Sr2ZrO2Se2 (I4/mmm) by SevenNet-0 (machine-learned potential) -> shear modulus (Hill average) 32.62 GPa, Young's modulus (Hill average) 84.04 GPa, elastic constant C11 163.6 GPa, elastic constant C12 71.00 GPa, elastic constant C13 23.85 GPa, elastic constant C33 83.31 GPa
Mo4AlGeC2 (P-6m2), keeping the Nb4AlGeC2 lattice by mBEEF -> density of states within about 0.2 eV of the Fermi level 0.570 states/eV per atom
CsCl-type MnPd, biaxially strained by -2% in the (111) plane by r2SCAN (remark: not the ground state) -> volume 14.7 Å³/atom; vs measured: unstrained MnPd (Pm-3m): volume = 15.63 Å³/atom (diffraction)
K2PdO2 (Cmc21) by r2SCAN -> density 4.342 g/cm³, mean distance to the nearest neighbour 2.287 Å, lattice constant a 3.137 Å, lattice constant b 11.06 Å, lattice constant c 9.550 Å, mean distance from the O site to its 2 nearest neighbours 2.062 Å; vs measured: K2PdO2 (Immm): density = 4.436 g/cm³ (X-ray density, X-ray diffraction)
LaPtGeN (P4/nmm) by r2SCAN -> density of states within about 0.2 eV of the Fermi level 0.377 states/eV per atom
C6H5ClN2O2 (Pc), at 2 GPa by revPBE0 -> calculated band gap 2.73 eV
BaSr4La4 (I4/mmm) by WC -> density of states within about 0.2 eV of the Fermi level 1.558 states/eV per atom
Ag2SiSSe2 (Cmc21) by PBEsol -> hole mass (harmonic mean over directions) 0.766 m_e
D019 trititanium aluminide, biaxially strained by +2.4% in the (10-10) plane by SevenNet-0 (machine-learned potential) -> volume 16.9 Å³/atom; vs measured: unstrained Ti3Al (P63/mmc): volume = 16.72 Å³/atom (300 K, diffraction)
V4CrTe4 (I4/m) by r2SCAN -> calculated band gap 0.30 eV
Cd4S2SeTe (P3m1), uniaxial strain ε = -2% along [0001] by PBEsol -> energy relative to the unstrained cell 2.033 meV/atom, uniaxial stress, positive in tension -1.099 GPa
HfSi2O6 (C222), at 20 GPa by r2SCAN -> hole mass (harmonic mean over directions) 1.181 m_e